First-principles data

NaBaBi in Pnma; HSE06+D3; calculated least direct gap 1.07 eV; density 6.07 g/cm³; energy above competing phases -90 meV/atom
N2SrTi in P4/nmm, no. 129; HSE06; calculated least direct gap 1.96 eV; vs lab value: band gap = 1.63 eV (polycrystal, optical absorption edge)
γ-indium sulfide in P-3m1, no. 164; HSE06; calculated least direct gap 1.90 eV; vs lab value: In2S3 (β, tetragonal, spinel type, I41/amd): smallest direct gap = 2.03 eV
CuSTl in P4/nmm, no. 129; HSE06; calculated least direct gap 1.54 eV
NaVO3 in R3c; r2SCAN; calculated least direct gap 2.61 eV; vs lab value: NaVO3 (C2/c): band gap = 3.1 eV (powder, 295 K, diffuse reflectance)
AgWO3(OH)·H2O in P21, no. 4; HSE06; calculated least direct gap 3.39 eV
thallium bismuth sulfide (TlBiS2) in R-3m, no. 166; r²SCAN+rVV10; calculated least direct gap 0.60 eV; vs lab value: band gap = 0.4 eV
Ag3AsI6 in P-3; HSE06; calculated least direct gap 2.30 eV
sodium tungstate (Na2WO4) in C2/c, no. 15; HSE06; calculated least direct gap 5.50 eV
BF5Na2 in I41/amd, no. 141; r²SCAN+rVV10; calculated least direct gap 7.25 eV
SrGaI5 in I-4; HSE06; calculated least direct gap 3.32 eV; density 4.11 g/cm³; energy above competing phases 53 meV/atom
Ag5CdSe4Tl in Cm, no. 8; HSE06; calculated least direct gap 0.87 eV
TlCuO2 in Cmcm; HSE06; calculated least direct gap 1.87 eV
F6Pb2Sn in P21/c, no. 14; HSE06; calculated least direct gap 4.56 eV; calculated band gap with spin-orbit coupling 4.34 eV
K2MoO3(TeO3) in R3m; HSE06; calculated least direct gap 4.08 eV; calculated band gap with spin-orbit coupling 3.45 eV
O2SrTl2 in R-3m, no. 166; HSE06; calculated least direct gap 2.63 eV